At the DFT (r2SCAN) level, Ca2MoCrO6 (P4/mmm) shows a magnetic moment per atom of 0.00 Bohr magnetons per atom.
According to MACE-MPA-0 (machine-learned potential), Sr3NbTi2O9 (P4/mmm, #123) has a polycrystalline shear modulus in the Voigt-Reuss-Hill approximation of 96.24 GPa, a Young's modulus E in the Hill approximation of 243.4 GPa, a second-order elastic constant C11 of 327.1 GPa, a second-order elastic constant C12 of 96.70 GPa, a second-order elastic constant C13 of 97.14 GPa and a second-order elastic constant C33 of 313.2 GPa.
At the DFT (r2SCAN) level, Ga2AlAs3 (Imm2) (-0.75% biaxial strain in the (001) plane) shows a calculated E_g of 1.51 eV.
According to DFT-PBE, ordered Hf0.5Ti0.5O2 (I-4m2, #119) (at 5 GPa) has a ΔV/V of -2.660 %.
At the DFT (LDA) level, boron nitride (P-6m2, #187) (remark: doubtful: the k-points may have missed a band edge, or a crossing of bands) shows an electron effective mass m* of 0.82 mₑ.
At the GW (G0W0@PBE) level, wurtzite zinc telluride shows a calculated direct gap E_g,dir of 2.284 eV. In the lab, ZnTe (P63mc) shows a band gap of 2.3 eV (nanostructure, micro-photoluminescence of single nanowires at room temperature).
According to DFT-PBEsol, AuAg2Bi (P-6m2, #187) (remark: doubtful) has a mean Fermi speed of 9.516 10⁵ m/s.
At the DFT-PBE level, a 2D sheet of CdNiTiTe4 shows a magnetic moment per atom of 0.03 Bohr magnetons per atom.
According to DFT-PBE, W3TaO8 (P2/m, #10) has a K_0 of 278 GPa.
At the DFT-PBE level, wurtzite GaN (P63mc) (-1.5% biaxial strain in the (0001) plane) shows an electron effective mass m* of 0.16 mₑ. Measurements on unstrained GaN (P63mc) find an electron mass of 0.2 m_e.
At the DFT (r2SCAN) level, silicon(IV) sulfide (P6_3/mmc, #194) (remark: doubtful: it includes the strain energy of another functional's geometry) shows a relative total energy (Ibam phase taken as zero) of 626.5 meV per atom.
At the DFT-PBEsol level, strontium aluminum niobate (P4/mmm, #123) shows a volume of 12.0 Å3/atom.
At the DFT-PBE level, ScCr2Si2 (P2/c, #13) shows a magnetic moment per atom of 0.00 Bohr magnetons per atom.
According to MACE-MPA-0 (machine-learned potential), IrAl (R-3m, #166) has a volume of 14.1 Å3/atom.
According to PET-OMAD-S (machine-learned potential), HfZr2N3 (C2/m, #12) (C2/m order with 50% unlike pairs) has a volume of 11.6 Å3/atom.
At the DFT (r2SCAN) level, monoclinic silver orthovanadate (+3% biaxial strain in the (001) plane) shows an a-axis length of 10.38 Å, a unit cell dimension b of 5.137 Å, a c lattice constant of 9.966 Å, a D_calc of 6.117 g cm⁻³, an average nearest-neighbor distance of 1.904 Å and a shortest O–neighbor distance in the first coordination shell of 1.714 Å. In experiments on Ag3VO4 (C2/c), a = 10.176, b = 4.978, c = 10.214 Å (single crystal, 100 K, single-crystal X-ray diffraction, on the paper's own axes).